| Crystal | Space group | Case | experiment | Functional | Remark | Result |
|---|---|---|---|---|---|---|
| MgFeCr4O8 | Imm2 | -0.75% uniaxial strain along [100] | - | GGA-PBE | - | volume 10.5 Å³ per atom |
| Ge4SnSiN8 | R3m, No. 160 | +1% (0001) biaxial strain | - | r²SCAN | - | hole mass (harmonic mean over directions) 0.754 m_e; energy relative to the unstrained cell 3.761 meV/atom; mean in-plane stress, positive in tension 5.815 GPa |
| Al3PSb2 | Imm2 | - | - | PET-OMat-S (machine-learned potential) | - | elastic Debye temperature 331.7 K |
| TiRuO4 | P-421m, No. 113 | ε_[001] = +1%, uniaxial | - | AM05 | - | calculated band gap 0.00 eV |
| LiMnRhO4 | Imma, No. 74 | ε_[100] = -1%, uniaxial | - | PET-OMat-S (machine-learned potential) | - | volume 10.6 Å³ per atom |
| CaCl2 (calcium chloride) | - | 2D slab, uniaxial strain εyy = +3%, y in-plane and ⊥ shortest lattice vector | - | HSE06@PBE | - | electron affinity 1.58 eV |
| MnBiTe3 | C2/m, No. 12 | - | - | GGA-PBE | - | net magnetic moment 0.00 μB per atom |
| AlAs (aluminum arsenide) | - | ε_[001] = +4.5%, uniaxial | - | r²SCAN | - | energy relative to the unstrained cell 12.25 meV/atom; uniaxial stress, positive in tension 3.997 GPa |
| SiSn | Cm, No. 8 | - | - | DFT-LDA | doubtful | density of states within about 0.2 eV of the Fermi level 0.072 states/eV per atom |
| Au (gold) | - | at a pressure of 8 GPa | Au (Fm-3m) at ambient pressure: volume 16.88 Å³/atom (293 K, diffraction) | EAM (force field) | - | volume 16.2 Å³ per atom |
| MnVCS | P3m1, No. 156 | -1.2% (0001) biaxial strain | - | GGA-PBEsol | - | volume 10.3 Å³ per atom |
| beta-CdP2 | P43212 | - | volume 23.04 Å³/atom (diffraction) | GGA-PBEsol | - | volume 22.9 Å³ per atom |
| SrCaCu2O4 | P4/mmm, No. 123 | -3% (110) biaxial strain | - | PET-OMat-S (machine-learned potential) | - | energy relative to the unstrained cell 18.58 meV/atom; mean in-plane stress, positive in tension -8.128 GPa |
| VTiCN | P4/mmm, No. 123 | - | - | PET-OMAD-S (machine-learned potential) | - | formation energy -1.13 eV per atom |
| TiWAl2 | Pmmm, No. 47 | - | - | TPSS | - | density of states within about 0.2 eV of the Fermi level 0.509 states/eV per atom; mean Fermi velocity 4.254 10⁵ m/s |
| AlGa | P4/mmm, No. 123 | - | - | r²SCAN | - | density of states within about 0.2 eV of the Fermi level 0.347 states/eV per atom; mean Fermi velocity 15.87 10⁵ m/s |
| Al8C4S3O | R3m, No. 160 | ε_biax = +1.5% in the (0001) plane, all other strains zero | - | HSE06@PBE | - | calculated smallest direct gap 1.295 eV |
| InI (indium(I) iodide) | Cmcm, No. 63 | - | - | MACE-MPA-0 (machine-learned potential) | - | bulk modulus 11 GPa |
| EuTiO3 (europium titanate) | I4/mcm, No. 140 | - | - | PBE+U | - | largest spin moment on one atom 6.670 μB |
| Ti3CN2 | Immm, No. 71 | ε_biax = +2.4% in the (010) plane, all other strains zero | - | GFN1-xTB (tight binding) | - | energy relative to the unstrained cell 18.51 meV/atom; mean in-plane stress, positive in tension 11.82 GPa |
| ReMoO6 | P4/nmm, No. 129 | - | - | GGA-PBE | - | density of states within about 0.4 eV of the Fermi level 0.175 states/eV per atom; shear modulus (Hill average) 91.38 GPa; Young's modulus (Hill average) 232.3 GPa; highest zone-centre vibration of the computed cell 975.0 cm⁻¹; Poisson's ratio (Hill average) 0.271; longitudinal speed of sound in a polycrystal 7.150 km/s |
| GeYGa3Te7 | P3m1, No. 156 | - | - | rVV10 | - | density of states within about 0.4 eV of the Fermi level 0.458 states/eV per atom |
| Ir2Co3Si10 | R-3m, No. 166 | - | - | r²SCAN | - | volume 13.6 Å³ per atom |
| fluorite-type magnesium fluoride | - | - | MgF2 (sellaite, P42/mnm): density 3.15 g/cm³ (specific gravity) | GGA-PBE | - | density 3.331 g/cm³; mean distance to the nearest neighbour 2.161 Å; lattice constant a 4.990 Å; mean distance from the Mg site to its 8 nearest neighbours 2.161 Å |
| PtSe | F-43m, No. 216 | - | - | PET-MAD-S 1.6 (machine-learned potential) | - | energy relative to the P42/m structure 349.2 meV/atom |
| Cd2ZnS3 | I-4m2, No. 119 | +3% (001) biaxial strain | - | Stillinger-Weber (force field) | - | energy relative to the unstrained cell 15.23 meV/atom; mean in-plane stress, positive in tension 3.415 GPa |
| cubic antiperovskite MgCNi3 | - | -0.8% (001) biaxial strain | - | SevenNet-0 (machine-learned potential) | - | energy relative to the unstrained cell 0.833 meV/atom; mean in-plane stress, positive in tension -1.515 GPa |
| PbTi2ZrS6 | P4/mmm, No. 123 | - | - | GGA-PBEsol | - | volume 19.4 Å³ per atom |
| CdSnO2 | P4mm | - | - | rVV10 | - | volume 17.9 Å³ per atom |
| Cu3Ge | Pm-3m | - | - | GGA-PBE | - | density of states within about 0.2 eV of the Fermi level 0.326 states/eV per atom; mean Fermi velocity 9.668 10⁵ m/s; shear modulus (Hill average) 41.00 GPa; Young's modulus (Hill average) 110.8 GPa; elastic constant C11 166.3 GPa; elastic constant C12 103.4 GPa |
| YGaO3 | R-3c, No. 167 | - | - | GGA-PBE | - | hole mass (harmonic mean over directions) 1.182 m_e |
| Cu15Al4 | P4/mmm, No. 123 | -2% (001) biaxial strain | - | GGA-PBE | doubtful | energy relative to the unstrained cell 4.982 meV/atom |